monoclinic AgRbCsSb [P2_1/m, no. 11] by DFT-PBEsol -> energy of formation -0.4 eV/atom
rhombohedral BiSb3S3 [R-3m, no. 166], biaxially strained by +1% in the (0001) plane by r²SCAN+D3(BJ) -> density of states within about 0.4 eV of the Fermi level 0.088 states/eV per atom, energy relative to the unstrained cell 1.542 meV/atom, mean in-plane stress, positive in tension 0.893 GPa
tetragonal Ni6CuW [P4/mmm, no. 123] by HSEsol -> density of states within about 0.2 eV of the Fermi level 0.384 states/eV per atom
monoclinic Al2Cu3Co3Ni2 [Pm, no. 6] by DFT-PBEsol -> energy of formation 0.1 eV/atom
Ta5Cr2 [C2/m], on the lattice of Ta5Mo2 by DFT-r2SCAN -> elastic Debye temperature 257.6 K
trigonal FeCo [P-3m1, no. 164] by EAM (force field) -> bulk modulus 188 GPa; vs experiment: FeCo (Pm-3m): bulk modulus = 188 GPa (300 K)
rhombohedral InB4N2As3 [R3m, no. 160] by rev-vdW-DF2 -> energy of formation 0.1 eV/atom
rhombohedral CuPdLa2O6 [R-3, no. 148] by r²SCAN+rVV10 -> density of states within about 0.2 eV of the Fermi level 0.403 states/eV per atom
Heusler AlCo2Nb [Fm-3m, no. 225], under an applied pressure of 8 GPa by GAM -> net moment 0.5 μB/atom; vs experiment: AlCo2Nb (L2_1, Fm-3m) at ambient pressure: saturation moment per atom = 0.338 μB
orthorhombic Li4Pd [Immm, no. 71] by DFT-HSE06 -> density of states within about 0.2 eV of the Fermi level 0.271 states/eV per atom
monoclinic Ta2NiSe6 [C2/m, no. 12], under an applied pressure of 0.5 GPa by r²SCAN+rVV10 -> density of states within about 0.2 eV of the Fermi level 0.164 states/eV per atom
tetragonal Pt2Cr2TiTa3 [I4mm, no. 107] by MACE-MPA-0 (machine-learned potential) (remark: without LO-TO splitting) -> top optical phonon 215 cm-1
orthorhombic InCu4La [Cmmm, no. 65] by WC -> density of states within about 0.2 eV of the Fermi level 0.528 states/eV per atom
alpha-V2Zn2O7, cell parameters taken from Ni2V2O7 by DFT-PBEsol -> hole mass (harmonic mean over directions) 1.777 m_e
MgMnSe2 [P-4m2], -1% biaxial strain in the (001) plane by mTASK (remark: doubtful: the cells may be in different spin or electronic states, so their differences needn't come from the stated change) -> mean electron mass 0.22 m_e
tetragonal Ga2NbTiAs2 [P4mm, no. 99] by DFT-PBEsol -> elastic constant C33 221.7 GPa, elastic constant C44 46.23 GPa, Poisson's ratio (Hill average) 0.283, longitudinal speed of sound in a polycrystal 5.498 km/s, transverse speed of sound in a polycrystal 3.024 km/s, elastic Debye temperature 394.2 K